Calculated properties

Calculations on rhombohedral Ga2AsTe (R-3m, no. 166) with DFT (PBEsol) yield a volume per atom of 21.3 Å^3/atom. With DFT-LDA, we obtain for h-BN (P63/mmc) (+0.75% uniaxial strain along [1-100]) a volume per atom of 8.8 Å^3/atom. As measured, unstrained BN (P63/mmc) has a volume of 9.04 Å³/atom (diffraction). Calculations on tetragonal LaYSb2B2N2 (P4mm, no. 99) with revTPSS yield a volume per atom of 18.2 Å^3/atom. With optPBE-vdW, we obtain for Zn3S2Se (R3m) (+1.5% biaxial strain in the (0001) plane) a volume per atom of 22.0 Å^3/atom. Calculations on NbPt4 (I4/m) with DFT (PBEsol) yield a volume per atom of 15.3 Å^3/atom. With HSE06+D3(BJ), we obtain for NbReS3Se (P3m1) a volume per atom of 17.6 Å^3/atom. Calculations on monoclinic ordered In2S0.5Se0.5Te2 (Pm, no. 6) with r2SCAN+D3(BJ) yield a volume per atom of 29.3 Å^3/atom. With r2SCAN meta-GGA, we obtain for Ta4N3 (I4/mmm) (+0.8% uniaxial strain along [001]) a volume per atom of 11.8 Å^3/atom. With PET-OMat-S (machine-learned potential), we obtain for rhombohedral V2CuC (R-3m, no. 166) a volume per atom of 11.6 Å^3/atom. With BEEF-vdW, we obtain for monoclinic TiV5 (P2/m, no. 10) a volume per atom of 14.1 Å^3/atom. Calculations on orthorhombic ZrRuAuZn (Pmmm, no. 47) with DFT (PBEsol) yield a volume per atom of 15.9 Å^3/atom. With r2SCAN-L, we obtain for HfNb3C4 (Cmmm) a volume per atom of 11.6 Å^3/atom.